Simulation summary

Hf₂IrPtCu₂Al₂ (Pmmm, No. 47)
functional: PET-MAD-S 1.6 (machine-learned potential)
ΔE vs. P4̄m2 order: 115.3 meV atom⁻¹

LN-type zinc metastannate, +3.6% [11̄00] uniaxial strain
functional: WC
theoretical E_g^dir: 1.201 eV
experimental value: unstrained ZnSnO3 (R3c): band gap 3.4 eV

monteponite (cadmium oxide)
functional: LDA
volume: 13 A^3/atom
experimental value: volume 12.95 Å³/atom (diffraction)

Ti3S5 (C2/c)
functional: GFN1-xTB (tight binding)
volume: 18 A^3/atom

CrSCl (Pmmn)
functional: HSE12
theoretical E_g: 2.4 eV

Co3Pt5 (Cmmm), spins alternating (100) planes
functional: r2SCAN
magnetic moment: 0.0 μ_B/atom

Pt₂Al₃ (P3̄m1, No. 164), strained +1.5% in shear between [0001] and [11̄00]
functional: r2SCAN
density of states N(E) averaged over approximately E_F ± 0.2 eV: 0.165 states/eV per atom
strain energy per atom: 0.959 meV atom⁻¹
shear stress τ: 1.309 GPa

Cu₂CdGeSe₂Te₂ (C2, No. 5), (010) in-plane biaxial strain of -1.6%
functional: HSE06
theoretical E_g^dir: 0.819 eV
strain energy per atom: 3.025 meV atom⁻¹
average in-plane stress (σ_xx + σ_yy)/2 (tensile > 0): -1.051 GPa